{"compound": "TiMoGe₂", "space_group": "P-6m2", "method": "DFT-LDA", "remark": "doubtful: it includes the strain energy of another functional's geometry", "formation energy per atom [eV atom⁻¹]": -0.28}
{"compound": "HfVO4", "space_group": "P-421m", "system": "2 + 2 superlattice", "method": "LAK", "net spin moment [μB/atom]": 0.17}
{"compound": "SnZnTe₂", "system": "nanosheet, bilayer, parallel stacking, Te over Zn", "method": "HSEsol", "remark": "doubtful", "ionization potential (IP) [eV]": 6.18}
{"compound": "MgVP2", "space_group": "P63/mmc", "method": "r2SCAN meta-GGA", "net spin moment [μB/atom]": 0.21}
{"compound": "Al2B2N2AsP", "space_group": "P-6m2", "system": "2 + 2 superlattice", "method": "PBE+D3(BJ)", "ρ [g cm⁻³]": 3.000, "mean nearest-neighbour distance [Å]": 1.855, "length of lattice vector a [Å]": 3.205, "cell length c [Å]": 26.07, "average distance from As to its 3 nearest neighbors [Å]": 1.869, "average distance from P to its 3 nearest neighbors [Å]": 1.850}
{"compound": "Fe₂NiPtB₄", "space_group": "Pm", "system": "superlattice with a 2 + 2 repeat", "method": "DFT (PBEsol)", "ρ [g cm⁻³]": 10.09, "mean nearest-neighbour distance [Å]": 1.968, "length of lattice vector a [Å]": 3.970, "unit-cell parameter b [Å]": 3.096, "cell length c [Å]": 10.95, "β angle of the conventional unit cell [deg]": 90.02}
{"compound": "Mo₂W₂S₄Se₃Te", "space_group": "Pm", "system": "superlattice with a 2 + 2 repeat", "method": "PET-OMAD-S+D3(BJ) (machine-learned potential)", "atomic volume [Å³ per atom]": 18.1}
{"compound": "BaSrTi2O6", "space_group": "P4/mmm", "system": "1 + 1 superlattice", "method": "HSE03", "calculated Eg [eV]": 3.01, "observed": "BaSrTi2O6 (alloy, Pm-3m): band gap = 3.46 eV (film, optical absorption edge)"}
{"compound": "Sn₆SiGe", "space_group": "P-4m2", "system": "superlattice with a 1 + 1 repeat", "method": "PET-MAD-S 1.6 (machine-learned potential)", "formation energy per atom [eV atom⁻¹]": 0.07}
{"compound": "In₆AsPSb₄", "space_group": "P3m1", "system": "superlattice with a 2 + 2 repeat", "method": "DFT (PBEsol)", "formation energy per atom [eV atom⁻¹]": -0.08}
{"compound": "Cs2CdPbBr3Cl3", "space_group": "R3m", "system": "1 + 1 superlattice", "method": "r²SCAN+rVV10", "remark": "doubtful", "effective mass of electrons [m_e]": 0.31}
{"compound": "Zr2SSe3", "space_group": "P3m1", "method": "SevenNet-l3i5+D3(BJ) (machine-learned potential)", "bulk modulus B0 [GPa]": 40}
{"compound": "NbSe2", "system": "sheet", "method": "DFT-LDA", "E_vac − EF [eV]": 5.78}
{"compound": "PrSbTe", "space_group": "P4/nmm", "method": "PET-OMat-S (machine-learned potential)", "formation energy per atom [eV atom⁻¹]": -1.19}
{"compound": "Mg2SnGeO6", "space_group": "Cm", "system": "1 + 1 superlattice", "method": "rigid-ion Morse (force field)", "VRH shear modulus G [GPa]": 56.36, "E_VRH [GPa]": 147.0, "maximum zone-centre vibrational frequency of the computational cell [1/cm]": 883.4}
{"compound": "hcp Sc", "space_group": "P63/mmc", "method": "DFT-LDA", "average DOS within approximately ±0.4 eV of the Fermi level [states/eV per atom]": 1.778}
{"compound": "Al₂AsP", "space_group": "R3m", "system": "superlattice with a 1 + 1 repeat", "method": "LDA (VWN)", "effective mass of electrons [m_e]": 0.32}
{"compound": "GeSb₂S₄", "system": "nanosheet, bilayer, 180° twist, S on top of Sb", "method": "rev-vdW-DF2", "remark": "doubtful", "E_vac − EF [eV]": 4.91}
{"compound": "InS", "system": "sheet, two layers, turned 180°, S over a hollow", "method": "r2SCAN meta-GGA", "ionization potential (IP) [eV]": 6.34}
{"compound": "HfZrSn₂S₆Se₂", "space_group": "P3m1", "system": "superlattice with a 1 + 1 repeat", "method": "rev-vdW-DF2", "calculated Eg [eV]": 0.37}
{"compound": "FePdNiPt", "space_group": "P4/mmm", "system": "superlattice with a 1 + 1 repeat", "method": "WC", "remark": "doubtful: it includes the strain energy of another functional's geometry", "formation energy per atom [eV atom⁻¹]": -0.11}
{"compound": "MnP-type platinum silicide", "method": "DFT (PBEsol)", "atomic volume [Å³ per atom]": 14.9, "observed": "volume = 14.79 Å³/atom (diffraction)"}
{"compound": "Co₂Ir₂NiCu₃", "space_group": "P2", "system": "superlattice with a 1 + 1 repeat", "method": "MACE-MPA-0 (machine-learned potential)", "Debye temperature from elastic constants [K]": 366.2}
{"compound": "niobium gallium carbide MAX phase", "method": "DFT (PBEsol)", "calculated Eg [eV]": 0.00}